Within PBE+D3(BJ), the A7 antimony (0001) surface (14.7 Å thick layer) (remark: doubtful) is found to have a N(E) within ~0.2 eV of E_F of 0.123 states/eV per atom.
the LaAgCoGe2 (100) surface (I-4m2, no. 119) (8.4 Å thick layer) was studied in PBEsol, where its avg. NN distance r_NN equals 2.523 Å, its distance between the top and bottom atomic planes of the slab equals 6.470 Å and its shortest nearest-neighbor distance equals 2.358 Å.
the NiFe (10-10) surface (R-3m, no. 166) (5.0 Å thick layer) was studied in PBEsol, where its avg. NN distance r_NN equals 2.414 Å, its distance between the top and bottom atomic planes of the slab equals 4.147 Å and its shortest nearest-neighbor distance equals 2.391 Å.
Within r²SCAN+D3(BJ), a 2D sheet of ordered GaTe0.5Se0.5 (R3m, no. 160) (thickness 1 layer) is found to have a cleaving energy of 0.26 J m⁻².
Within PBEsol+U, the Mn_Cu defect in LaYAuCuO4 (P-6m2, no. 187) (1 of 6 replaced) is found to have a net magnetic moment of the simulation cell (spin only) of 4 Bohr magnetons and a maximum spin magnetic moment on a single atom of 4.075 Bohr magnetons.
Within HSE06@PBE, a (110) film of Si2N2O (about 9 Å thick, with As for the outermost N) is found to have a calculated lowest direct bandgap of 2.193 eV.
Within r2SCAN, a (11-20) thin film of ZrWC2 (~9 Å thick, indexed on the ordered crystal's axes, outermost W replaced by Ti) is found to have a calculated energy gap of 0.00 eV.
Within PBEsol, Zn5S4Se (Cm) is found to have an E_form of -0.78 eV/atom.
Within B3LYP, a neutral O interstitial in MgH2 (Imma) (72-atom cell) is found to have a calculated maximum gap around the Fermi energy of 4.697 eV and a calculated ε(lowest unoccupied) − ε(highest occupied) of 4.697 eV.
The neutral V_Ge defect in Ge3N4 (germanium(IV) nitride) (I-43d, no. 220) (supercell of 28 atoms, under nitrogen-rich conditions) was studied in SevenNet-0 (machine-learned potential), where its energy of formation equals 8.17 eV.
Within PBE, the In_Si defect (site 1 of 2) in ordered Hf0.5Zr0.5SiO4 (I-4, no. 82) (1 of 4 replaced) (remark: doubtful) is found to have a net magnetic moment of the simulation cell (spin only) of 0.999 Bohr magnetons.
A neutral S interstitial in Sn2S3Se (P3m1) (36-atom cell) was studied in PBE0@PBE, where its calculated maximum gap around the Fermi energy equals 1.713 eV and its calculated ε(lowest unoccupied) − ε(highest occupied) equals 1.713 eV.
the full-Heusler TiCo2Sn (110) surface (4.2 Å thick layer) was studied in PBEsol, where its N(E) within ~0.2 eV of E_F equals 0.934 states/eV per atom and its maximum spin magnetic moment on a single atom equals 0.000 Bohr magnetons.
La substituting for Mg (site 1 of 2) in MgZn2O3 (Cm) (1 in 6) was studied in PBE (remark: doubtful: it includes the strain energy of another functional's geometry), where its energy of substitution equals -0.12 eV.
RhCuAl2 (P4/mmm, no. 123) was studied in PBE, where its lattice parameter along the a axis equals 2.994 Å and its cell parameter along the c axis equals 6.011 Å.
hexagonal Laves phase CaMg2 was studied in PBEsol+D3(BJ) (remark: doubtful), where its N(E) within ~0.4 eV of E_F equals 0.726 states/eV per atom.
A (001) film of Ta3Ge2Si4 (about 13 Å thick ({0001} on the underlying hexagonal axes)) was studied in LDA, where its N(E) within ~0.2 eV of E_F equals 0.590 states/eV per atom.
Fe4Pt3Pd (Cmmm, no. 65) was studied in PBEsol (remark: doubtful: it includes the strain energy of another functional's geometry), where its E_form equals -0.17 eV/atom.
Within PBE, a 2D sheet of HfZrSeS2O3 (remark: doubtful) is found to have an electron affinity of 4.24 eV.
Within PBEsol, the (110) surface of GdS (Fm-3m) (9.8 Å film) (remark: not the ground state) is found to have a workfunction of 2.86 eV.
Experiment gives MgRh (Pm-3m) a volume of 14.88 Å³/atom (diffraction). Within MACE-MPA-0 (machine-learned potential), B2 MgRh is found to have a V/N of 15.4 A^3/atom.
the NaCl-type tin(II) selenide (001) surface (6.0 Å thick layer) was studied in PBEsol (remark: doubtful: it includes the strain energy of another functional's geometry), where its surface energy per unit area equals 0.17 J m⁻².
Within PBE, the Ir_Rh defect in B2 YRh (with 12.5% iridium) (remark: doubtful: the k-mesh, or the interpolation on it, may be too coarse) is found to have a N(E) within ~0.4 eV of E_F of 0.473 states/eV per atom.
the H-lanthanum borate (010) surface (10.3 Å thick layer) was studied in PBE, where its avg. NN distance r_NN equals 1.574 Å, its distance between the top and bottom atomic planes of the slab equals 9.676 Å and its shortest nearest-neighbor distance equals 1.358 Å.